Calculated properties

- InCuGe2O6 (space group R3): PBEsol cell volume per atom 10.8 Å3/atom
- Pb2SiC (space group R3m), under 1 GPa: HSE06 cell volume per atom 21.2 Å3/atom
- SrY2S3 (space group P-3m1), started as P-3m1 (form 2): PBEsol cell volume per atom 22.1 Å3/atom
- K4AuCuAsP (space group Cm): PBEsol cell volume per atom 27.0 Å3/atom
- ordered MgZr0.5Ti0.5O3 (space group R3): PBEsol cell volume per atom 10.8 Å3/atom
- Cl (elemental chlorine) (space group Cmce): rev-vdW-DF2 cell volume per atom 25.6 Å3/atom [experimental value: volume = 29.12 Å³/atom (160 K, diffraction)]
- In7NAs6 (space group R3m), +1.6% biaxial strain in the (0001) plane: r²SCAN cell volume per atom 27.2 Å3/atom
- BiAgSb2Te4 (space group Fmmm): PBEsol cell volume per atom 29.3 Å3/atom
- SiSeS (space group Pbcm), Pbcm order with 33% unlike pairs: HSE06+D3 cell volume per atom 28.0 Å3/atom
- L10 PdMn (space group P4/mmm): LDA (remark: not the ground state) cell volume per atom 13.9 Å3/atom [experimental value: volume = 14.84 Å³/atom (diffraction)]
- Sn6Cu3Ag2Co (space group P3m1): PBEsol cell volume per atom 19.2 Å3/atom
- Mn4TaTi3 (space group C2/m): r²SCAN cell volume per atom 13.3 Å3/atom
- Pb2CaO5 (space group P-1): SevenNet-0 (machine-learned potential) cell volume per atom 15.3 Å3/atom
- Ga5AlP5As (space group P3m1): PET-OMAD-S (machine-learned potential) cell volume per atom 20.6 Å3/atom
- LiLa2O3H (space group Immm): SevenNet-l3i5 (machine-learned potential) cell volume per atom 12.5 Å3/atom
- ZrTiTe6 (space group P-1): HSE06+D3(BJ) cell volume per atom 25.9 Å3/atom
- GaNi5P (space group P4/mmm), biaxially strained by -2% in the (100) plane: PET-OMAD-S (machine-learned potential) cell volume per atom 11.0 Å3/atom
- CoLa2SiGe (space group Cm), uniaxial strain ε = -2.4% along [100]: r²SCAN cell volume per atom 22.6 Å3/atom
- ordered Ta0.25Nb0.75P2 (space group P1), biaxially strained by +3.6% in the (001) plane: PET-OMAD-S+D3(BJ) (machine-learned potential) cell volume per atom 15.7 Å3/atom
- Mn5Si3-type Y5Si3: r²SCAN cell volume per atom 24.7 Å3/atom
- Zr4CoN5 (space group I4/m), alternating spin-up and spin-down (001) planes: PBEsol cell volume per atom 11.4 Å3/atom
- Al3AgMg4 (space group P4/mmm): vdW-DF3-opt1 cell volume per atom 18.7 Å3/atom
- Ca2ZnNSb (space group P21/m): SevenNet-0 (machine-learned potential) cell volume per atom 22.3 Å3/atom
- MoF6 (space group P-31m), at 2 GPa: vdW-DF2 cell volume per atom 13.2 Å3/atom [experimental value: MoF6 (Pnma) at ambient pressure: volume = 14.16 Å³/atom (diffraction)]
- LiAlPb2O6 (space group R3): MACE-MPA-0 (machine-learned potential) cell volume per atom 12.1 Å3/atom
- SnHfS2Se2 (space group C2/m): LDA cell volume per atom 23.0 Å3/atom
- Sc3GeN (space group Pm-3m), under 12 GPa: PBEsol cell volume per atom 14.8 Å3/atom
- Cs2NaNF6 (space group Fm-3m): r²SCAN cell volume per atom 15.7 Å3/atom
- perovskite NbSrNO2: vdW-DF3-opt2 cell volume per atom 13.0 Å3/atom
- Ti2Ni4CdGa (space group P4/mmm): PET-OMat-S (machine-learned potential) cell volume per atom 13.6 Å3/atom
- SnV2 (space group I4/mmm), biaxially strained by +1.5% in the (001) plane: mBEEF cell volume per atom 15.6 Å3/atom
- YLiBr4 (space group P2/m), uniaxial strain ε = +1% along [010]: PET-OMAD-S+D3(BJ) (machine-learned potential) cell volume per atom 26.9 Å3/atom